Simulation summary

CdMgNa2 (P63/mmc, #194) was studied in RPBE, where its lowest optical phonon at the zone centre (negative if imaginary) equals 34.80 cm⁻¹.
Al was studied in MACE-MPA-0 (machine-learned potential), where its shear modulus (Hill average) equals 27.56 GPa, its Young's modulus (Hill average) equals 74.33 GPa, its elastic constant C11 equals 115.0 GPa, its elastic constant C12 equals 65.06 GPa and its elastic constant C44 equals 29.42 GPa. Experimentally, it has a shear modulus of 26.2 GPa (fcc), a Young's modulus of 69 GPa (wire), a C11 of 108 GPa (fcc), a C12 of 61 GPa (face-centred cubic, literature experiment) and a C44 of 28.2 GPa (300 K).
PtBaSb (P-6m2, #187) was studied in DFT (PBE), where its energy of formation equals -0.9 eV per atom.
Within vdW-DF-C09, As2SbTe3 (P3m1, #156) (remark: doubtful: it includes the strain energy of another functional's geometry) is found to have an energy of formation of 0.0 eV per atom.
Sc2InGaSe6 (R3) was studied in DFT (PBE), where its energy of formation equals -1.0 eV per atom.
CuMgO2 (P3m1, #156) was studied in DFT (PBEsol), where its density equals 4.317 g/cm³, its mean distance to the nearest neighbour equals 1.948 Å, its lattice constant a equals 3.237 Å and its mean distance from the Cu site to its 4 nearest neighbours equals 1.955 Å.
HfMg2GeO6 (R3, #146) was studied in DFT (PBE) (remark: doubtful; without LO-TO splitting), where its top optical phonon equals 664 cm⁻¹.
cristobalite-type BAsO4 was studied in DFT (PBEsol), where its static permittivity equals 6.
Within DFT (PBEsol), Ga5P2As3 (Cm, #8) (uniaxial strain ∥ [100]: +3%) is found to have a lattice constant a of 13.45 Å, a lattice constant b of 3.928 Å, a lattice constant c of 9.684 Å, a density of 4.797 g/cm³, a mean distance to the nearest neighbour of 2.402 Å and a shortest distance from P to its first shell of neighbours of 2.369 Å.
MoVHf2Si4 (Pmmm, #47) was studied in revPBE, where its calculated band gap equals 0.0 eV.
Within DFT (PBE), CdGeAs4C2 (P-6m2, #187) (remark: doubtful: it includes the strain energy of another functional's geometry) is found to have an energy of formation of 0.9 eV per atom.
Within PW91, AlAuTe2 (R-3m, #166) is found to have a density of states within about 0.2 eV of the Fermi level of 0.457 states/eV per atom and a mean Fermi velocity of 7.168 10⁵ m/s.